{"formula": "U-Pd-Al compound UPd2Al3", "sg": "P6/mmm", "measured": "ordered moment 0.85 μB (hexagonal, for U)", "xc": "optB88-vdW+SOC", "remark": "not the ground state", "D(E) averaged from about 0.2 eV below to about 0.2 eV above E_F [states/eV per atom]": 1.191, "highest spin magnetic moment among all atomic sites [Bohr magnetons]": 1.649, "max. abs. orbital moment on a single atom [Bohr magnetons]": 2.346}
{"formula": "PbZn5S4Te2", "sg": "R3", "xc": "SevenNet-l3i5 (machine-learned potential)", "wavenumber of the lowest-lying optical phonon at the Brillouin zone centre (negative if imaginary) [cm^-1]": 42.85}
{"formula": "Ba2Rh2Zn", "sg": "R-3m", "case": "-0.8% biaxial strain in the (10-10) plane", "xc": "vdW-DF-C09", "D(E) averaged from about 0.2 eV below to about 0.2 eV above E_F [states/eV per atom]": 0.928}
{"formula": "LuNi2Ge2 (lutetium nickel germanide)", "sg": "I4/mmm", "case": "same cell size and shape as UNi2Ge2", "xc": "PBEsol", "D(E) averaged from about 0.4 eV below to about 0.4 eV above E_F [states/eV per atom]": 0.652}
{"formula": "Cu2CdHfSe4", "sg": "I-42m", "case": "+1% uniaxial strain along [001]", "xc": "MACE-MPA-0 (machine-learned potential)", "strain energy [meV per atom]": 0.246, "axial stress under uniaxial loading (tensile positive) [GPa]": 0.318}
{"formula": "platinum monosulfide", "sg": "P4_2/m", "case": "+0.75% [100]/[001] shear strain", "xc": "GFN1-xTB (tight binding)", "remark": "doubtful", "hole effective mass m_h* harmonically averaged over directions [m0]": 0.744}
{"formula": "Ca6SO2F6", "sg": "P-31m", "xc": "HSE06+D3(BJ)", "calculated band gap [eV]": 6.04}
{"formula": "In3Ga2AsSb4", "sg": "Imm2", "xc": "r2SCAN+D3(BJ)", "calculated band gap [eV]": 0.00}
{"formula": "Zn-Pr-Bi compound Zn3PrBi2", "sg": "P-3m1", "xc": "PBEsol+SOC", "D(E) averaged from about 0.2 eV below to about 0.2 eV above E_F [states/eV per atom]": 1.413, "highest spin magnetic moment among all atomic sites [Bohr magnetons]": 2.045, "max. abs. orbital moment on a single atom [Bohr magnetons]": 2.146}
{"formula": "VS", "sg": "P63mc", "case": "spins 90° spiral", "xc": "WC", "net magnetization [Bohr magnetons per atom]": 0.00}
{"formula": "LaScPtCoZn4", "sg": "Amm2", "xc": "r2SCAN+rVV10", "cell volume per atom [Å³ per atom]": 17.6}
{"formula": "Pt3S2Te2Se2", "case": "sheet, +2% biaxial strain in its plane", "xc": "PET-OMAD-S+D3(BJ) (machine-learned potential)", "strain energy [meV per atom]": 6.421, "average in-plane stress σ_2D (+ tensile, − compressive) [N/m]": 1.299}
{"formula": "Cd-Ga compound CdGa2", "sg": "I4/mmm", "xc": "LDA", "remark": "doubtful", "D(E) averaged from about 0.2 eV below to about 0.2 eV above E_F [states/eV per atom]": 0.395, "Fermi-surface average of v_F [10⁵ m/s]": 12.32}
{"formula": "ScCoC2 (scandium cobalt carbide)", "sg": "Amm2", "xc": "r²SCAN", "D(E) averaged from about 0.2 eV below to about 0.2 eV above E_F [states/eV per atom]": 0.360, "shear modulus (VRH average) [GPa]": 103.5, "aggregate Young's modulus Y (VRH) [GPa]": 263.4, "Poisson's ratio ν_H in the Hill approximation": 0.273, "longitudinal acoustic velocity (polycrystalline average) [km s⁻¹]": 8.063, "aggregate shear-wave velocity V_S [km s⁻¹]": 4.506}
{"formula": "Na3Ba3As2Bi", "sg": "P-62m", "xc": "PBEsol", "wavenumber of the lowest-lying optical phonon at the Brillouin zone centre (negative if imaginary) [cm^-1]": 57.63}
{"formula": "RhSiS", "sg": "P2_1/c", "xc": "PBEsol+DMFT", "largest screened d-shell local moment in the paramagnetic phase [Bohr magnetons]": 0.029, "largest instantaneous d-shell moment m_inst [Bohr magnetons]": 1.201, "quasiparticle mass renormalisation": 1.051}
{"formula": "Cd7Sn2", "sg": "P-31m", "case": "on the lattice of In7Sn2", "xc": "PBEsol", "D(E) averaged from about 0.2 eV below to about 0.2 eV above E_F [states/eV per atom]": 0.442}
{"formula": "ScHf2Fe9", "sg": "R-3m", "case": "-4.5% uniaxial strain along [0001]", "xc": "PBEsol", "remark": "doubtful", "D(E) averaged from about 0.4 eV below to about 0.4 eV above E_F [states/eV per atom]": 1.075, "strain energy [meV per atom]": 20.45}
{"formula": "NbFeBC", "sg": "P4/nmm", "case": "on the lattice of HfFeBC", "xc": "MS2", "D(E) averaged from about 0.2 eV below to about 0.2 eV above E_F [states/eV per atom]": 0.274, "spin polarization ratio near the Fermi energy [%]": 21.23, "highest spin magnetic moment among all atomic sites [Bohr magnetons]": 1.857}
{"formula": "Rh3PtCu3", "sg": "R3m", "xc": "WC", "remark": "doubtful: it includes the strain energy of another functional's geometry", "formation energy per atom [eV/atom]": 0.06}
{"formula": "VPt2Se3Te3", "sg": "P31m", "xc": "r2SCAN+D3(BJ)", "formation energy per atom [eV/atom]": -0.44}
{"formula": "Ti8C2N3", "sg": "C2/m", "case": "under biaxial strain of -0.75% in the (001) plane", "xc": "PBEsol", "cell volume per atom [Å³ per atom]": 11.5}
{"formula": "RbLaAs", "sg": "Imm2", "xc": "PBEsol", "formation energy per atom [eV/atom]": -0.44}
{"formula": "C2N2O6S2", "sg": "C2/c", "xc": "MN15", "calculated band gap [eV]": 7.46}
{"formula": "dry ice (carbon dioxide)", "case": "at 1 gigapascals", "xc": "HSE06+D3", "effective mass of electrons [m0]": 0.70}
{"formula": "InAl4BN6", "sg": "Cm", "xc": "r²SCAN", "lowest photon energy hν with α ≥ 10 μm⁻¹ [eV]": 4.169, "reflectance R at λ = 589 nm [%]": 15.11, "index of refraction n for 589 nm light": 2.272, "extinction coefficient at 589 nm": 0.000, "index of refraction n for 193 nm light": 2.637, "extinction coefficient at 193 nm": 0.870}
{"formula": "MgCd2HgSTe3", "sg": "Pm", "xc": "r²SCAN", "formation energy per atom [eV/atom]": -0.61}
{"formula": "BFN", "sg": "P4/mmm", "case": "input geometry with Cm symmetry", "xc": "HSEsol", "highest spin magnetic moment among all atomic sites [Bohr magnetons]": 4.226}
{"formula": "C3H2F6O4S2", "sg": "P2_1", "case": "at 1 gigapascals", "xc": "HSE06+D3", "calculated direct gap E_g,dir [eV]": 7.218}
{"formula": "C6H7NTe3", "sg": "P2_1/m", "xc": "HSE06+D3", "remark": "doubtful", "hole effective mass m_h* harmonically averaged over directions [m0]": 0.724}
{"formula": "NaMnO2", "sg": "P2/c", "xc": "HSE06", "calculated band gap [eV]": 3.45}
{"formula": "Sc-Ir-Sn compound Sc2Ir3Sn2", "sg": "R3m", "xc": "r²SCAN", "cell volume per atom [Å³ per atom]": 18.4}